Calculated properties

cubic NaBr (100)/cubic GeTe (100) interface, lattice match 2 by r²SCAN+rVV10 with HSE06 band edges → valence band discontinuity ΔE_v (positive if higher in NaBr) -2.63 eV, conduction band discontinuity ΔE_c (positive if higher in NaBr) 2.43 eV
I4/mmm TaNi2(001) on R-3m AgScO2(01-12) by r²SCAN+rVV10 → minimum distance across the interface d_min 2.02 Å, interface dipole 1.55 eV
C2/c SnNb2O6(100) on P63/mmc MoS2(0001) by r²SCAN+rVV10 → ideal work of separation 0.223 J/m2, minimum distance across the interface d_min 3.42 Å, interface dipole -0.196 eV
P63/mmc Ti(10-10) on P3221 SiO2(01-11) by r²SCAN+rVV10 with HSE06 band edges (remark: this method failed a lab check: a barrier's change between two metals on one substrate) → n-type Schottky barrier height 2.18 eV, p-type Schottky barrier height 5.68 eV [experimental value: Ti on SiO2 (amorphous): Schottky barrier for electrons = 2.7 eV (film, metal-SiO2-Si(100) tunnel diodes, oxide 2-4 nm, mean value, C-V curves)]
orthorhombic CaAg (111)/orthorhombic Te2SO7 (110) Schottky contact by r²SCAN+rVV10 with HSE06 band edges (remark: this method failed a lab check: a barrier's change between two metals on one substrate) → n-type Schottky barrier height 2.20 eV, p-type Schottky barrier height 2.63 eV
Pt (001)/rock salt-type KCl (110) by r²SCAN+rVV10 → interface distance d_int 2.53 Å
cubic FeNi3 (100)/t-ZrO2 (001) Schottky contact by r²SCAN+rVV10 with HSE06 band edges (remark: this method failed a lab check: a barrier's change between two metals on one substrate) → n-type Schottky barrier height 1.25 eV, p-type Schottky barrier height 4.44 eV
GaAs/Al0.125Ga0.875As0.8125P0.1875 on GaAs(001) by HSE06 with spin–orbit coupling → conduction band discontinuity ΔE_c (positive if higher in Al0.125Ga0.875As0.8125P0.1875) 0.161 eV, valence band discontinuity ΔE_v (positive if higher in GaAs) 0.131 eV, calculated bandgap of GaAs 1.30 eV, calculated bandgap of Al0.125Ga0.875As0.8125P0.1875 1.60 eV
Ni (111)/Ta-terminated TaN (10−11) (tungsten carbide type) by r²SCAN+rVV10 → ideal work of separation 4.69 J/m2, W_adh (upper limit 2 × metal surface energy) 4.69 J/m2, θ_c 26.2 degrees, interface distance d_int 2.14 Å
Pm-3m PrMg(100) on Pm-3m ZrRh3(100) by r²SCAN+rVV10 → ideal work of separation 4.05 J/m2, minimum distance across the interface d_min 2.83 Å, ΔΦ (PrMg relative to ZrRh3) -2.24 eV
KBaHg6 (space group #38) by DFT (r2SCAN) → bulk modulus K 21 GPa
tetragonal Pd4S (100)/tetragonal SnO (001) interface by r²SCAN+rVV10 (remark: this method failed a lab check: work of separation) → ideal work of separation 2.07 J/m2
Ama2 Sr2SnS4(100) on Pnma YAlO3(100) by r²SCAN+rVV10 with HSE06 band edges → valence band discontinuity ΔE_v (positive if higher in Sr2SnS4) 1.69 eV, conduction band discontinuity ΔE_c (positive if higher in Sr2SnS4) -2.08 eV
Fm-3m NdSe(100) on I-42d CdSiAs2(110), fit 2 by r²SCAN+rVV10 with HSE06 band edges (remark: this method failed a lab check: a barrier's change between two metals on one substrate; 4f levels left out) → n-type Schottky barrier height 0.520 eV, p-type Schottky barrier height 0.934 eV
Fm-3m Ag(100) on C2/m In2Si2O7(110) by r²SCAN+rVV10 (remark: this method failed a lab check: work of separation) → ideal work of separation 1.01 J/m2
Be3Hf/a-ZrO2 by r²SCAN with HSE06 band edges (remark: a learned potential made the glass; doubtful) → p-type Schottky barrier height 4.24 eV
R-3m LiRhO2(0001) on Fm-3m MgS(100) by r²SCAN+rVV10 with HSE06 band edges → valence band discontinuity ΔE_v (positive if higher in LiRhO2) 0.765 eV, conduction band discontinuity ΔE_c (positive if higher in LiRhO2) 0.313 eV
cubic ScPt (110)/tetragonal ScPO4 (110) interface by r²SCAN+rVV10 (remark: this method failed a lab check: work of separation) → ideal work of separation 0.869 J/m2
P63/mmc TaS2(0001) on P42/nmc ZrO2(100) by r²SCAN+rVV10 → minimum distance across the interface d_min 2.87 Å, interface dipole 0.306 eV
trigonal AgScSe2 (10-10)/cubic Si (111) interface by r²SCAN+rVV10 with HSE06 band edges → valence band discontinuity ΔE_v (positive if higher in AgScSe2) -0.471 eV, conduction band discontinuity ΔE_c (positive if higher in AgScSe2) -0.236 eV
tetragonal Zr2Ni (211)/rhombohedral TlBiS2 (0001) Schottky contact by r²SCAN+rVV10 with HSE06 band edges (remark: this method failed a lab check: a barrier's change between two metals on one substrate) → p-type Schottky barrier height 0.511 eV
Ru (0001)/TiO2 (100) (rutile type) by r²SCAN+rVV10 (remark: this method failed a lab check: a work of adhesion's change between two substrates) → ideal work of separation 1.38 J/m2, W_adh (upper limit 2 × metal surface energy) 1.38 J/m2, θ_c 125 degrees
CaAuGa (space group #62) by DFT (r2SCAN) → mean atomic volume 21.2 Å^3/atom [experimental value: volume = 21.31 Å³/atom (diffraction)]
P63/mmc Ti2AlC(0001) on P63/mmc Mg(0001) by r²SCAN+rVV10 → ideal work of separation 2.62 J/m2, minimum distance across the interface d_min 2.82 Å, ΔΦ (Ti2AlC relative to Mg) 0.932 eV